Within SevenNet-l3i5 (machine-learned potential), Cd2OS in I-42d is found to have a volume per atom of 21.1 Å³ per atom.
Bi substituting for Te (site 3 of 6) in WMoSeTe3 in Pm (16.7% Bi) was studied in LDA, where its DOS near E_F (about ±0.4 eV) equals 0.449 states/eV per atom.
La8As5S3 in R-3m was studied in LDA, where its volume per atom equals 26.5 Å³ per atom.
Within optB86b-vdW, the point defect W_Mn in GaFeMnCr in F-43m (1/8 substitution) is found to have a DOS near E_F (about ±0.4 eV) of 1.033 states/eV per atom.
Within LDA, Al3PdRh2Zr3 in P-62m is found to have a DOS near E_F (about ±0.4 eV) of 0.506 states/eV per atom.
The point defect Ag_Pt in PtCs2H4 in P42/mnm (1/4 substitution) was studied in r²SCAN, where its net magnetic moment of the simulation cell (spin only) equals 1 Bohr magnetons and its maximum local spin moment equals 0.184 Bohr magnetons.
Measurements on undoped NbK7As4 (Pmn21) find a band gap of 1.8 eV. The neutral point defect V_K (9-fold site) in NbK7As4 in Pmn21 (24-site supercell) was studied in DD-RSH-CAM (remark: doubtful: the k-mesh, or the interpolation on it, may be too coarse), where its theoretical maximum bandgap in the neighbourhood of the Fermi energy equals 1.197 eV.
Bi2AuRb2Cs3 in R-3m was studied in r²SCAN (remark: doubtful), where its reciprocal of the direction-averaged inverse hole effective mass equals 1.020 m_e.
The point defect Mn_Ti (site 1 of 3) in Ti3HfC2N2 in P4mm (1/12 substitution) was studied in HISS, where its net magnetic moment of the simulation cell (spin only) equals 3.948 Bohr magnetons and its maximum local spin moment equals 4.252 Bohr magnetons.
The (110) surface of Ti3TaCoAl5 in P4mm (7.9 Å film) was studied in r²SCAN, where its DOS near E_F (about ±0.2 eV) equals 0.477 states/eV per atom and its maximum local spin moment equals 1.289 Bohr magnetons.
Ge substituting for Si (site 1 of 3) in Sr4GaSi3 in Pmm2 (1 in 12) was studied in PBEsol, where its DOS near E_F (about ±0.4 eV) equals 0.440 states/eV per atom.
Pt8Sc4Y3La in I4/mmm was studied in r²SCAN, where its crystallographic density D_x equals 11.23 g/cm³, its avg. NN distance r_NN equals 2.869 angstrom, its cell length a equals 6.808 angstrom, its lattice constant c equals 13.69 angstrom, its average distance d_avg from Y to the 14 nearest atoms equals 3.205 angstrom and its average distance d_avg from La to the 14 nearest atoms equals 3.245 angstrom.